Calculated properties

Q: What does PBEsol give for Al₃P₂As in Imm2 (at 3 GPa)?
A: The volume is 20.5 Å³/atom.

Q: What does r2SCAN give for EuAgSeF in P4/nmm (+2% uniaxial strain along [110])?
A: The volume is 19.8 Å³/atom.
Experiment gives unstrained EuAgSeF (P4/nmm) a volume of 19.89 Å³/atom (293 K, diffraction).

Task: estimate the PET-MAD-S 1.6 (machine-learned potential) result for Al₄P₃Sb in R3m.
Answer: volume 22.5 Å³/atom

Task: estimate the EAM (force field) result for PtTa in Cmcm.
Answer: volume 17.0 Å³/atom

Q: What does r2SCAN+SOC give for AuW in Cmme?
A: The volume is 16.6 Å³/atom.

Q: What does r2SCAN+D3(BJ) give for VMoS₂Se₂ in P-6m2?
A: The volume is 18.9 Å³/atom.

Q: What does r2SCAN give for LiAuAs2 in C2/m?
A: The volume is 21.2 Å³/atom.

Q: What does PET-MAD-S 1.6 (machine-learned potential) give for GaBAsSb in Pmm2 (at 6 GPa)?
A: The volume is 19.1 Å³/atom.